With SevenNet-l3i5 (machine-learned potential), we obtain for Co2NiSn2S2 (C2/m) a volume of 16.0 Å³ per atom. With LDA, we obtain for the Ta2TiC3 (001) surface (Immm) (t_film = 4.7 Å) (remark: doubtful: it includes the strain energy of another functional's geometry) a surface energy per unit area of 4.41 J/m^2. Calculations on WMoO4 (Cm) with PBE yield a hole eff. mass (directional harmonic avg.) of 0.479 m₀. Calculations on a Cu(Co) center in FeCoB2 (I-4m2) (25% Cu doping) with AM05 yield an electronic density of states near the Fermi level (within about 0.4 eV) of 0.559 states/eV per atom, a spin polarization near E_F of -38.74 %, a total spin magnetic moment of the cell of 4.446 μB and a maximum site-projected spin moment of 1.152 μB. With PBEsol, we obtain for the Hg2SeTe (11-20) surface (R3m) (t_film = 4.5 Å) an EA of 3.94 eV. Calculations on the CoPt2Ni (110) surface (Pmmm) (t_film = 8.6 Å) with PBEsol yield a total magnetic moment per atom of 0.83 Bohr magnetons per atom. Calculations on an Ag(Au) center in CaAu2Cd (Fm-3m) (substituted fraction x = 1/16) with LDA yield an electronic density of states near the Fermi level (within about 0.4 eV) of 0.369 states/eV per atom. Calculations on Fe substituting for Co (next to 4 Co) in Co23B6 (Fm-3m) (1 in 23) with PBEsol yield an electronic density of states near the Fermi level (within about 0.4 eV) of 1.068 states/eV per atom, a spin polarization near E_F of -47.88 %, a total spin magnetic moment of the cell of 27.48 μB and a maximum site-projected spin moment of 2.737 μB. With HSE06@PBE, we obtain for the (110) surface of NaNO2 (Imm2) (14.8 Å film) a calculated band gap of 4.35 eV. As measured, bulk NaNO2 (Imm2) has an optical gap of 3.22 eV (77 K, optical absorption onset). Calculations on Hf2Se3S (P-3m1) with LDA (remark: doubtful: it includes the strain energy of another functional's geometry) yield a mixing enthalpy with respect to P-3m1 HfS2 and P-3m1 HfSe2 of 3.439 meV atom⁻¹. With MACE-MPA-0 (machine-learned potential), we obtain for the Ni3In2Sb2 (010) surface (Cm) (t_film = 4.1 Å) a surface energy per unit area of 0.84 J/m^2. Calculations on a 2D slab of HfZrS4 (C2/m) (thickness of 2 layers) with PBE+D3(BJ) yield an EA of 5.30 eV.